Computed values

Formula	Space group	System	Functional	Result	measured
Te2ICl	R3m	-	vdW-DF-cx	net magnetic moment μ 0.00 μ_B/atom	-
hexagonal Y2B2Cl	P6_3/mmc	-	r2SCAN	r2SCAN resistivity of a square wire of width 8 nm at 300 K 23.9 μΩ·cm	-
trigonal Pb2K2Si2O7	P-3m1	-	at 0 K, the Pockels tensor	maximum clamped Pockels coefficient r^S 0.00 pm/V; maximum ratio of clamped n³r to the dielectric constant in the field direction 0.00 pm/V; clamped Pockels figure of merit n³r maximised over direction 0.0 pm/V	-
monoclinic NeHg2SbF6	P2/m	-	r²SCAN+rVV10	formation energy per atom -1.81 eV atom⁻¹	-
tetragonal AlPt7	P4/mmm	-	PBEsol	phonon contribution to the resistivity at T = 300 K along the best-conducting axis 20.17 μΩ·cm; ρ_max/ρ_min over crystal directions 1.24; Ziman resistivity ρ_e-ph at T = 77 K 4.22 μΩ·cm; temperature coefficient of the phonon-limited resistivity at 300 K 0.35 % per K; Drude scattering time τ at 300 K 8.8 fs; plasma frequency (PBEsol) 5.07 eV	-
orthorhombic ZnAuNa	Pnma	-	r²SCAN+rVV10	cell volume per atom 19.6 A^3/atom	-
hexagonal Os3Zr5H	P6_3/mcm	-	a learned potential, Reuss's bound at 300 K, on a structure that the potential relaxed and DFT didn't	bulk modulus in the Reuss approximation at 300 K computed with a machine-learned force field 168.8 GPa	-
hexagonal moly disulfide	P6_3/mmc	-	LDA	cell volume per atom 17.0 A^3/atom	volume = 17.86 Å³/atom (diffraction)
hexagonal Ti2Sc3Si3	P6_3/mcm	-	r2SCAN	theoretical band gap 0.00 eV	-
trigonal OsMg3H8	P-3m1	-	r2SCAN	ρ 4.29 g cm⁻³; energy above the convex hull of competing phases 81 meV atom⁻¹; cohesive energy (E_coh) 2.95 eV atom⁻¹	-
monoclinic Ba2CN2Br2	C2/m	temperature: 300	Boltzmann equation in PET-OMAD, on a structure that the potential relaxed and DFT didn't	average κ_L at 300 K (MLIP, BTE) 1.87 W/(m K); κ_L along the highest-κ_L direction (BTE, MLIP, 300 K) 2.22 W/(m K); phonon thermal conductivity κ_ph in the direction where it is lowest, from the Boltzmann equation with an ML potential at 300 K 1.55 W/(m K); ratio of κ_L along the most conductive direction to that along the least conductive at 300 K (Boltzmann transport, ML interatomic potential) 1.43; average isotopically pure lattice thermal conductivity at 300 K (BTE, machine-learning potential) 1.88 W/(m K); mode-averaged relative phonon linewidth ⟨Γ/ω⟩ (MLFF + BTE, 300 K) 3.5 %	-
orthorhombic Rh2SrB2	Fddd	-	r2SCAN	flat-surface solar absorptance 51 %; negative of the ratio of the real to the imaginary part of the permittivity at 532 nm 0.00; reflectance at 532 nm 49 %; T_vis (daylight, 10 nm thick film) 24 %; ΔR between polarizations at 532 nm 6 points	-